First-principles data

When a neutral Hf vacancy in trigonal HfZrC (hafnium zirconium carbide) in P3m1, No. 156 (supercell size: 27 atoms, reference: pure elements) is calculated with DFT-PBEsol, the formation energy E_f is 4.98 eV. We ran DFT-PBEsol on a (101̄1)-oriented surface of rhombohedral PdPt₂Sb₂ (palladium platinum antimonide) in R3̄m, No. 166 (10.3 Å thick layer) and found that its workfunction is 4.77 eV. When a neutral Ti vacancy (site 3 of 6) in monoclinic Ti₆PtNiSi₈ (titanium platinum nickel silicide) in Pm, No. 6 (supercell size: 32 atoms, reference: pure elements) is calculated with DFT (LDA) (remark: doubtful: it includes the strain energy of another functional's geometry), the formation energy E_f is 2.48 eV. When rock-salt ThC in Fm-3m is calculated with hybrid DFT (HSE06), the electronic density of states near the Fermi level (within about 0.4 eV) is 0.247 states/eV per atom. When a (0 0 1)-oriented surface of orthorhombic LiCaSb (lithium calcium antimonide) in Pnma, No. 62 (12.3 Å thick layer) is calculated with DFT-PBEsol, the electron affinity χ is 1.90 eV. We ran DFT (r2SCAN) on orthorhombic Rh₄Ni intermetallic in Immm, No. 71 and found that its electronic density of states near the Fermi level (within about 0.2 eV) is 1.465 states/eV per atom. When Bi2SbAu3F18 in Immm is calculated with DFT (r2SCAN) (remark: doubtful: it includes the strain energy of another functional's geometry), the enthalpy of mixing ΔH_mix from the Fm3̄m end members SbAuF₆ and BiAuF₆ is -45.78 meV atom⁻¹. When a Rb dopant on a Sr site in orthorhombic SrH₄N₂ in Fddd, No. 70 (1-in-4 replacement) is calculated with hybrid DFT (HSE06) (remark: doubtful), the net spin magnetic moment per cell is 1 Bohr magnetons. Experimentally, undoped Sr2SnO4 (Cmce) has an optical gap of 4.6 eV (roughly, at an unstated temperature, by optical absorption). When a S dopant on an O site (site 2 of 3) in tetragonal strontium orthostannate in P4₂/ncm, No. 138 (1-in-16 replacement) is calculated with LC-ωPBE, the calculated largest energy gap near the Fermi level is 8.835 eV and the calculated HOMO-LUMO energy gap ΔEHL is 8.835 eV. When a neutral Y vacancy in tetragonal YZnIn₆ intermetallic in P4/mmm, No. 123 (supercell size: 32 atoms, reference: pure elements) is calculated with OFR2 (remark: doubtful: it includes the strain energy of another functional's geometry), the formation energy E_f is 2.16 eV. We ran DFT (r2SCAN) on monoclinic Rb₂Ga₂As₂O in C2/m, No. 12 and found that its ρ_calc is 4.606 g/cm3, its mean nearest-neighbor separation is 2.397 Å, its cell parameter a is 12.21 Å, its b-axis length is 4.058 Å, its c is 8.041 Å and its conventional unit cell angle β is 120.4 °. We ran TASK on a nanosheet of rhombohedral InAlSe₃ (indium aluminum selenide) in R3m, No. 160 (1 layer thick) and found that its electron effective mass is 0.49 m0.